{"compound": "CuNi2Zr", "space_group": "I-4m2", "method": "r2SCAN+rVV10", "electronic DOS in a window of about ±0.2 eV centered on the Fermi energy [states/eV per atom]": 0.278, "average electron speed at the Fermi level [10⁵ m/s]": 5.730}
{"compound": "WBaO3", "space_group": "Pm-3m", "method": "WC", "electronic DOS in a window of about ±0.2 eV centered on the Fermi energy [states/eV per atom]": 0.331}
{"compound": "CaAgCuSi2", "space_group": "I-4m2", "method": "AM05", "electronic DOS in a window of about ±0.2 eV centered on the Fermi energy [states/eV per atom]": 0.282, "shear modulus (VRH average) [GPa]": 51.20, "aggregate Young's modulus Y (VRH) [GPa]": 130.3, "elastic stiffness c11 [GPa]": 161.7, "elastic stiffness c12 [GPa]": 39.34, "elastic stiffness c13 [GPa]": 71.82}
{"compound": "Ti5Zn", "space_group": "P-6m2", "system": "at the lattice parameters of MgTi5", "method": "WC", "electronic DOS in a window of about ±0.2 eV centered on the Fermi energy [states/eV per atom]": 1.027}
{"compound": "Rh2Ni", "space_group": "Immm", "method": "hybrid DFT (HSE06)", "electronic DOS in a window of about ±0.2 eV centered on the Fermi energy [states/eV per atom]": 1.076, "average electron speed at the Fermi level [10⁵ m/s]": 3.706}
{"compound": "AgLaAs", "space_group": "P6_3/mmc", "method": "WC", "electronic DOS in a window of about ±0.2 eV centered on the Fermi energy [states/eV per atom]": 0.909}
{"compound": "Pt3TeSSe4", "space_group": "P3m1", "system": "-1% (0001) biaxial strain", "method": "r2SCAN+rVV10", "electronic DOS in a window of about ±0.2 eV centered on the Fermi energy [states/eV per atom]": 0.179}
{"compound": "2H-NbSe2", "space_group": "P6_3/mmc", "system": "+4.5% biaxial strain in (0001), no Poisson relaxation", "method": "GFN1-xTB (tight binding)", "electronic DOS in a window of about ±0.2 eV centered on the Fermi energy [states/eV per atom]": 1.657, "ΔE vs. the undeformed cell [meV atom⁻¹]": 24.86, "average of the two in-plane principal stresses (tension taken as positive) [GPa]": 4.363}
{"compound": "Sc3Bi2", "space_group": "R-3m", "method": "DFT-PBEsol", "electronic DOS in a window of about ±0.2 eV centered on the Fermi energy [states/eV per atom]": 1.075, "shear modulus (VRH average) [GPa]": 25.51, "aggregate Young's modulus Y (VRH) [GPa]": 66.04, "elastic stiffness c11 [GPa]": 80.63, "elastic stiffness c12 [GPa]": 39.56, "elastic stiffness c13 [GPa]": 35.70}
{"compound": "RuTaN", "space_group": "P4/nmm", "method": "DFT-PBEsol", "electronic DOS in a window of about ±0.2 eV centered on the Fermi energy [states/eV per atom]": 0.709, "shear modulus (VRH average) [GPa]": 166.7, "aggregate Young's modulus Y (VRH) [GPa]": 426.0, "elastic stiffness c11 [GPa]": 554.9, "elastic stiffness c12 [GPa]": 279.9, "elastic stiffness c13 [GPa]": 193.8}
{"compound": "hexagonal MnCoGe", "space_group": "P63/mmc", "system": "+1.6% biaxial strain in the (10-10) plane", "method": "DFT-PBEsol", "electronic DOS in a window of about ±0.2 eV centered on the Fermi energy [states/eV per atom]": 0.789, "spin polarization near E_F [%]": -8.15, "maximum site-projected spin moment [μ_B]": 2.534, "ΔE vs. the undeformed cell [meV atom⁻¹]": 6.235, "average of the two in-plane principal stresses (tension taken as positive) [GPa]": 4.978, "expt.": "MnCoGe (hexagonal Ni2In-type, P63/mmc): ordered moment 2.4 μB (for Mn, NMR)"}
{"compound": "Zn3Mg2Se5", "space_group": "I4/mmm", "method": "DFT (r2SCAN)", "electronic DOS in a window of about ±0.2 eV centered on the Fermi energy [states/eV per atom]": 0.137}